Calculated properties

- Li2Zn [R3m]: DFT (PBE) atomic volume 16.5 Å^3/atom
- dhcp aluminum: PBE+D3(BJ) atomic volume 15.8 Å^3/atom; vs measured: Al (Fm-3m): volume 16.41 Å³/atom (diffraction)
- In2TeS [Pmn21]: SevenNet-0 (machine-learned potential) atomic volume 28.7 Å^3/atom
- zinc blende cadmium selenide: DFT (PBEsol) atomic volume 28.2 Å^3/atom; vs measured: CdSe (P63mc): volume 28.05 Å³/atom (diffraction)
- fcc gold: CHGNet 0.3.0 (machine-learned potential) atomic volume 18.1 Å^3/atom; vs measured: volume 16.96 Å³/atom (diffraction)
- tetragonal silicon disulfide: DFT (PBEsol) atomic volume 21.7 Å^3/atom; vs measured: volume 21.34 Å³/atom (diffraction)
- K2Cu2Cl3Br3 [Cm]: DFT (PBEsol) atomic volume 24.8 Å^3/atom
- Hf3SSe5 [R3]: r²SCAN+D3(BJ) atomic volume 24.7 Å^3/atom
- R-manganese dioxide: MACE-MPA-0 (machine-learned potential) (remark: not the ground state) atomic volume 10.7 Å^3/atom; vs measured: volume 9.87 Å³/atom (diffraction)
- TiHfB4 [Immm]: PET-OMAD-S (machine-learned potential) atomic volume 9.1 Å^3/atom
- NiRhAs [P4/nmm]: SevenNet-l3i5 (machine-learned potential) atomic volume 13.4 Å^3/atom; vs measured: volume 12.93 Å³/atom (diffraction)
- BiSi2TaO8 [I-4m2]: DFT (PBE) atomic volume 11.8 Å^3/atom